With AM05, we obtain for Hf3Si2 [P4/mbm] (biaxial ε∥ = -1%, (110) plane) a calculated E_gap of 0.00 eV.
With HSE06, we obtain for NbTa2Sb [P42/mmc] a calculated E_gap of 0.00 eV.
Calculations on NaCl-type SnAs (under an applied pressure of 2 GPa) with PBEsol yield a C44 of 22.68 GPa, a Voigt-Reuss-Hill Poisson ratio ν_VRH of 0.304, a longitudinal sound velocity vl (polycrystalline) of 4.341 km/s, a S-wave velocity of the polycrystalline material of 2.302 km/s and a Debye temperature ΘD from the average sound velocity of 270.4 K. When SnAs (Fm-3m) at ambient pressure is measured, the Debye temperature is 235 K (calorimetric).
Calculations on W4Ta [R-3m] (biaxial ε∥ = +1%, (11-20) plane) with PBEsol yield a lowest Γ-point phonon frequency excluding acoustic modes (imaginary reported as negative) of 160.2 cm⁻¹.